According to r2SCAN meta-GGA, a (110)-oriented LiSi₂N₃ surface (Cmc2₁, #36) (film thickness 13.8 Å) has a CBM depth below vacuum of 1.46 eV.
As measured, Li2CaSiO4 (I-42m) has a volume of 10.33 Å³/atom (diffraction). According to r2SCAN meta-GGA, Li₂CaSiO₄ (I-42m, #121) has an average volume per atom of 10.2 Å³/atom.
According to RPBE+D3, Bi₂TeSSe (Pm, #6) has a heat of formation of -0.33 eV atom⁻¹.
When Ti2N (I41/amd) is measured, the volume is 12.58 Å³/atom (diffraction). According to DFT-LDA, δ′-Ti₂N has an average volume per atom of 12.0 Å³/atom.
According to DFT-LDA, a slab model of the (11-20) surface of PdAu (~8 Å thick ({110} of the parent cubic lattice), outermost Pd replaced by Pt) has a density of states within about 0.2 eV of the Fermi energy of 1.073 states/eV per atom.
At the DFT (PBE) level, a (11-20)-oriented AlB₂P₂As surface (P3m1, #156) (film thickness 7.0 Å) shows a theoretical energy band gap of 0.63 eV.
According to DFT (PBE), a (11-20)-oriented In₂BAs₃ surface (P3m1, #156) (film thickness 8.1 Å) has a CBM depth below vacuum of 4.13 eV.
According to vdW-DF2, ordered Sn₀.₂Si₀.₈C (R3m, #160) has a theoretical maximum bandgap in the neighbourhood of the Fermi energy of 1.135 eV and a theoretical occupied-unoccupied gap of 1.135 eV.
According to DFT (PBEsol), a (10-10)-oriented 2H-LiNbS₂ surface (P6₃/mmc, #194) (film thickness 14.4 Å) has a work function Φ of 4.66 eV.
According to r2SCAN meta-GGA, a (100)-oriented ordered Sc₀.₆Al₀.₄N surface (C2/m, #12) (film thickness 13.9 Å) has an IP of 4.63 eV.
According to DFT (PBEsol), a (11-20)-oriented Sc₂GaAlN₄ surface (P3m1, #156) (film thickness 5.0 Å) has an IP of 4.41 eV.
According to DFT-LDA, the (11-20) surface of KNaGe7 (P3m1) (9.4 Å film) (remark: doubtful: it includes the strain energy of another functional's geometry) has a γ_surf of 0.56 J/m2.
According to DFT-LDA, Al₃P₂As (P3m1, #156) has a harmonic mean of the directional hole effective masses of 0.302 m0.
According to r2SCAN meta-GGA, a neutral Zr-site vacancy in ferroelectric orthorhombic ZrO₂ (24-atom simulation cell) has a mean radial displacement of the defect's first coordination shell (positive outward) of 0.218 Å and a maximum host-atom displacement of 0.838 Å.
According to PBEsol+D3, ordered Al₀.₅In₀.₅N (P-4m2, #115) has an average volume per atom of 12.8 Å³/atom.
According to DFT (PBEsol), a (11-20)-oriented CuPt-ordered Ga₀.₅Al₀.₅As surface (film thickness 12.0 Å) has a nearest-neighbor distance averaged over all atoms of 2.448 Å, a film thickness t from the outermost nuclear positions of 10.55 Å and a minimum nearest-neighbour distance of 2.429 Å.
According to SevenNet-0 (machine-learned potential), a neutral P-site vacancy (site 5 of 5) in In₂Ga₂AlP₅ (Cm, #8) (30-atom supercell, elemental reference states) has a defect formation enthalpy ΔHf of 2.31 eV.
According to DFT-LDA, ordered KBr₀.₅Cl₀.₅ (P4/mmm, #123) has a one-third of the trace of the high-frequency dielectric tensor of 2.538, a direction-averaged n(0) of 1.593 and a birefringence Δn (ne − no) of -0.003.
At the DFT (PBEsol) level, I at the Te position in a sheet of BiSbSe₂Te (25% I substitution) (remark: doubtful: the moment doesn't fit the electron count, so bands are partly filled on this k-mesh) shows a net μ_spin per cell of 0.552 μB and a largest on-site spin moment of 0.033 μB.
According to DFT (PBE), a (11-20)-oriented Cd₃HgSeTe₃ surface (R3m, #160) (film thickness 11.3 Å) has an IP of 5.11 eV.
According to r2SCAN meta-GGA, MgZn₂O₃ (P2₁, #4) has a lattice parameter a of 3.256 Å, a lattice parameter b of 5.189 Å and a c-axis length of 8.571 Å.
At the PET-OMAD-S (machine-learned potential) level, Al6P2Sb3As (Cm) shows a bulk elastic modulus of 62 GPa.
At the DFT-LDA level, YScTa₂O₈ (P1, #1) shows a theoretical energy band gap of 3.24 eV.
At the vdW-DF-cx level, a (001)-oriented InScAl₂O₆ surface (P2₁/c, #14) (film thickness 5.1 Å) shows an IP of 6.54 eV.
At the DFT (PBEsol) level, Pb₆S₅Se (P-3m1, #164) (remark: doubtful: the gap is so narrow that the bands may be inverted) shows a CBM effective mass of 0.12 m0.
At the PET-MAD-S 1.6+D3(BJ) (machine-learned potential) level, Al₄BSb₅ (Imm2, #44) shows a bulk elastic modulus of 60 GPa.
At the DFT (PBEsol) level, the (010) surface of Si2N2O (Cmc21) (11.1 Å film) shows a CBM depth below vacuum of 3.53 eV.
According to DFT (PBEsol), Hf at the Nb position (site 2 of 2) in LaYNb₂O₈ (C2, #5) (substitution level 1/4) has a net μ_spin per cell of 0.924 μB and a largest on-site spin moment of 0.152 μB.
At the optB88-vdW level, a neutral O interstitial in Zr₂N (P4₂/mnm, #136) (24-atom supercell, N-rich conditions) (remark: doubtful: it includes the strain energy of another functional's geometry) shows a defect formation enthalpy ΔHf of -5.20 eV.
As measured, CuBr (F-43m) has a bulk modulus of 36.6 GPa (powder, high-pressure neutron diffraction). According to AM05, γ-CuBr has a bulk elastic modulus of 49 GPa.
According to DFT-LDA, a slab model of the (111) surface of Al₃Co (≈11 Å thick, Al → Ag substitution at the outermost Al sites) has a work function Φ of 5.13 eV.
According to rev-vdW-DF2, Zr at the Y position in C15 YAl₂ (substitution level 1/8) has a density of states within about 0.4 eV of the Fermi energy of 0.484 states/eV per atom.